Simulation summary

orthorhombic La₂Cu₂Ag (No. 65)
functional: LDA
V/N: 21.3 Å^3/atom

orthorhombic Pr₂Zr₃O₈Cl₂ (No. 60)
functional: r²SCAN
V/N: 16.5 Å^3/atom

Ge5Te6 (R-3m)
functional: r²SCAN
V/N: 27.7 Å^3/atom

hexagonal Zr₂GaC (No. 194)
functional: r²SCAN
V/N: 17.0 Å^3/atom

rhombohedral La₄Ir₂I (No. 166)
functional: r²SCAN+D4
V/N: 33.0 Å^3/atom

monoclinic BaScF₅ (No. 15)
functional: r²SCAN
V/N: 13.6 Å^3/atom

monoclinic Be₂Sn₂AsP₃ (No. 5)
functional: r²SCAN+rVV10
V/N: 20.3 Å^3/atom

orthorhombic Bi₂Se₂S (No. 62)
functional: HSE06+D3
V/N: 25.4 Å^3/atom

monoclinic Ag₂HfO₃ (No. 12)
functional: r²SCAN
V/N: 15.0 Å^3/atom

monoclinic Ni₈Si₂As (No. 12)
functional: r²SCAN+rVV10
V/N: 11.0 Å^3/atom

tetragonal ScMn₂Ga₅ (No. 139)
functional: r²SCAN
V/N: 15.5 Å^3/atom

rhombohedral CuZn₈Al₁₅O₃₂ (No. 166)
functional: r²SCANh
V/N: 9.4 Å^3/atom

CaCd2ZnTe4 (I-4)
functional: r²SCAN+rVV10
V/N: 35.0 Å^3/atom

rhombohedral InTe (No. 160)
functional: HSE06+D3
V/N: 33.9 Å^3/atom
expt.: InTe (Fm-3m): volume 29.22 Å³/atom (diffraction)

Ag2CdSiTe2Se2 (C2)
functional: r²SCAN
V/N: 28.5 Å^3/atom

rhombohedral La₂SnSb (No. 166)
functional: r²SCAN
V/N: 35.5 Å^3/atom

rhombohedral NaCu₄Sb₂ (No. 166)
functional: r²SCAN
V/N: 18.9 Å^3/atom

tetragonal GaBF₄ (No. 121)
functional: r²SCAN
V/N: 15.4 Å^3/atom

rhombohedral NaSbTe₂ (No. 166)
functional: r²SCAN
V/N: 31.7 Å^3/atom

monoclinic Ag₁₇In₉ (No. 8)
functional: r²SCAN
V/N: 19.1 Å^3/atom

rhombohedral BiSbTe₃ (No. 160)
functional: rev-vdW-DF2
V/N: 34.2 Å^3/atom

orthorhombic AgSbTe (No. 62)
functional: r²SCAN
V/N: 33.3 Å^3/atom

ZnNiGeO4 (Imma)
functional: r²SCAN+U
V/N: 10.2 Å^3/atom

UCo3Si2 (C2/m)
functional: r²SCAN+rVV10
V/N: 13.4 Å^3/atom

orthorhombic Nb₃N₂ (No. 71)
functional: HSE06
V/N: 12.2 Å^3/atom

hexagonal SrBe₃O₄ (No. 190)
functional: r²SCAN+rVV10
V/N: 10.1 Å^3/atom
expt.: volume 10.21 Å³/atom (diffraction)

tetragonal Y₁₁Ge₁₀ (No. 139)
functional: r²SCAN
V/N: 23.4 Å^3/atom

tetragonal U₂NiSb₄ (No. 115)
functional: r²SCAN
V/N: 25.1 Å^3/atom

orthorhombic TiMn₆Al₅ (No. 71)
functional: r²SCAN
V/N: 14.3 Å^3/atom

triclinic Cu₃V₂O₈ (No. 2)
functional: HSE06
V/N: 12.8 Å^3/atom
expt.: volume 11.98 Å³/atom (diffraction)

monoclinic CrUSe₄ (No. 10)
functional: r²SCAN+rVV10
V/N: 25.5 Å^3/atom

Li2Mg4Zn3 (P-3m1)
functional: r²SCAN
V/N: 17.1 Å^3/atom